Simulation summary

Compound & Symmetry & Method & Remark & ΔEf [eV/atom] & experimental value \\
\hline
PtSi & P63mc & AM05 & - & -0.35 & PtSi (Pnma): formation enthalpy -120 kJ/mol, or -0.62 eV/atom (298.15 K) \\
KCrBr3 & Pm-3m & DFT-PBEsol & - & -1.17 & - \\
Pb2TiSnO6 & P4/mmm & r2SCAN+rVV10 & doubtful: it includes the strain energy of another functional's geometry & -2.18 & - \\
cubic perovskite BaGeO3 & Pm-3m & DFT-PBE & - & -2.05 & - \\
HfVO4 & Pmn21 & DFT-PBEsol & - & -2.97 & - \\
BaSr2Hf3O9 & Cmmm & DFT-PBEsol & doubtful: it includes the strain energy of another functional's geometry & -3.38 & - \\
ordered ZrSSe0.5Te0.5 & P3m1 & DFT (LDA) & doubtful: it includes the strain energy of another functional's geometry & -1.40 & - \\
ordered In0.5Ga0.5S0.125Se0.875 & P3m1 & PET-OMat-S (machine-learned potential) & doubtful: it includes the strain energy of another functional's geometry & -0.51 & - \\
ordered GaP0.25As0.375Sb0.375 & P3m1 & PBEsol+D3(BJ) & doubtful: it includes the strain energy of another functional's geometry & -0.13 & - \\
HfZrTiN3 & Imm2 & DFT (LDA) & doubtful: it includes the strain energy of another functional's geometry & -2.15 & - \\
Sc3In2AlN6 & Cm & DFT-PBEsol & - & -1.14 & - \\
Li2CdSb & Fm-3m & PET-MAD-S 1.6 (machine-learned potential) & - & -0.44 & - \\
Pd2NiAg2Cu7 & Pmm2 & MACE-MPA-0 (machine-learned potential) & - & 0.00 & - \\
AgSbF4 & Cmmm & DFT-PBEsol & - & -1.75 & - \\
ordered HfSi1.5Ge2.5 & R3m & PET-MAD-S 1.6 (machine-learned potential) & - & 0.19 & - \\
ZnO & P63/mmc & PBE+D3(BJ) & - & -1.16 & ZnO (zincite, P63mc): formation enthalpy -348.3 kJ/mol (298 K) \\